Task: estimate the r2SCAN+rVV10 and r2SCAN result for Ba₂YGaS₅ (#36).
Answer: frequency of the strongest Raman-active phonon 379 1/cm, integrated intensity of the strongest Raman line as a percentage of the total 15, Raman scattering efficiency of the most intense mode 180 ×10⁻⁹ per cm per sr, sum of the scattering efficiencies of all Raman lines 1200 ×10⁻⁹ per cm per sr and average high-frequency dielectric constant ε∞ 5.12

Q: What does DFT (r2SCAN) give for La2Mo3O12 (P-421m)?
A: The frequency of the strongest Raman-active phonon is 963 1/cm, the integrated intensity of the strongest Raman line as a percentage of the total is 19, the Raman scattering efficiency of the most intense mode is 170 ×10⁻⁹ per cm per sr, the sum of the scattering efficiencies of all Raman lines is 880 ×10⁻⁹ per cm per sr and the average high-frequency dielectric constant ε∞ is 3.17.

Task: estimate the DFT (r2SCAN) result for Mg₂Si (#225).
Answer: frequency of the strongest Raman-active phonon 265 1/cm, integrated intensity of the strongest Raman line as a percentage of the total 100, Raman scattering efficiency of the most intense mode 430 ×10⁻⁹ per cm per sr, sum of the scattering efficiencies of all Raman lines 430 ×10⁻⁹ per cm per sr and average high-frequency dielectric constant ε∞ 12.77
As measured, Mg2Si (Fm-3m) has an electronic permittivity of 13.3 (300 K, quoted from Madelung's handbook).

Task: estimate the r2SCAN+rVV10 and r2SCAN result for Ba₃Mg₂Cu₂Sb₄ (#164).
Answer: frequency of the strongest Raman-active phonon 69 1/cm, integrated intensity of the strongest Raman line as a percentage of the total 22, Raman scattering efficiency of the most intense mode 650 ×10⁻⁹ per cm per sr, sum of the scattering efficiencies of all Raman lines 3000 ×10⁻⁹ per cm per sr and average high-frequency dielectric constant ε∞ 10.97

Q: What does r2SCAN+rVV10 and r2SCAN give for C₃H₅LiO₂ (#14)?
A: The frequency of the strongest Raman-active phonon is 3004 1/cm, the integrated intensity of the strongest Raman line as a percentage of the total is 22, the Raman scattering efficiency of the most intense mode is 82 ×10⁻⁹ per cm per sr, the sum of the scattering efficiencies of all Raman lines is 370 ×10⁻⁹ per cm per sr and the average high-frequency dielectric constant ε∞ is 2.27.

Q: What does r2SCAN+rVV10 and r2SCAN give for CdAlSbSe (#160)?
A: The frequency of the strongest Raman-active phonon is 324 1/cm, the integrated intensity of the strongest Raman line as a percentage of the total is 31, the Raman scattering efficiency of the most intense mode is 660 ×10⁻⁹ per cm per sr, the sum of the scattering efficiencies of all Raman lines is 2100 ×10⁻⁹ per cm per sr and the average high-frequency dielectric constant ε∞ is 8.15.

Q: What does r2SCAN+rVV10 and r2SCAN give for As4Se2S3 (C2/c)?
A: The frequency of the strongest Raman-active phonon is 227 1/cm, the integrated intensity of the strongest Raman line as a percentage of the total is 20, the Raman scattering efficiency of the most intense mode is 19000 ×10⁻⁹ per cm per sr, the sum of the scattering efficiencies of all Raman lines is 94000 ×10⁻⁹ per cm per sr and the average high-frequency dielectric constant ε∞ is 8.65.

Task: estimate the DFT (r2SCAN) result for CaIn₂P₂ (#194).
Answer: frequency of the strongest Raman-active phonon 163 1/cm, integrated intensity of the strongest Raman line as a percentage of the total 76, Raman scattering efficiency of the most intense mode 3400 ×10⁻⁹ per cm per sr, sum of the scattering efficiencies of all Raman lines 4500 ×10⁻⁹ per cm per sr and average high-frequency dielectric constant ε∞ 10.13

Q: What does DFT (r2SCAN) give for YAl3N4 (Cm)?
A: The frequency of the strongest Raman-active phonon is 749 1/cm, the integrated intensity of the strongest Raman line as a percentage of the total is 18, the Raman scattering efficiency of the most intense mode is 84 ×10⁻⁹ per cm per sr, the sum of the scattering efficiencies of all Raman lines is 480 ×10⁻⁹ per cm per sr and the average high-frequency dielectric constant ε∞ is 5.02.

Task: estimate the DFT (r2SCAN) result for half-Heusler TiNiSn (F-43m).
Answer: frequency of the strongest Raman-active phonon 252 1/cm, integrated intensity of the strongest Raman line as a percentage of the total 65, Raman scattering efficiency of the most intense mode 9900 ×10⁻⁹ per cm per sr, sum of the scattering efficiencies of all Raman lines 15000 ×10⁻⁹ per cm per sr and average high-frequency dielectric constant ε∞ 21.45

Task: estimate the DFT (r2SCAN) result for BaB₁₂H₁₂ (#159).
Answer: frequency of the strongest Raman-active phonon 2593 1/cm, integrated intensity of the strongest Raman line as a percentage of the total 26, Raman scattering efficiency of the most intense mode 240 ×10⁻⁹ per cm per sr, sum of the scattering efficiencies of all Raman lines 950 ×10⁻⁹ per cm per sr and average high-frequency dielectric constant ε∞ 2.82

Q: What does DFT (r2SCAN) give for Ruddlesden–Popper Sr₃Ti₂O₇?
A: The frequency of the strongest Raman-active phonon is 627 1/cm, the integrated intensity of the strongest Raman line as a percentage of the total is 40, the Raman scattering efficiency of the most intense mode is 180 ×10⁻⁹ per cm per sr, the sum of the scattering efficiencies of all Raman lines is 450 ×10⁻⁹ per cm per sr and the average high-frequency dielectric constant ε∞ is 4.91.
Measurements on it find an electronic permittivity of 4.7 (powder, infrared reflectivity fit).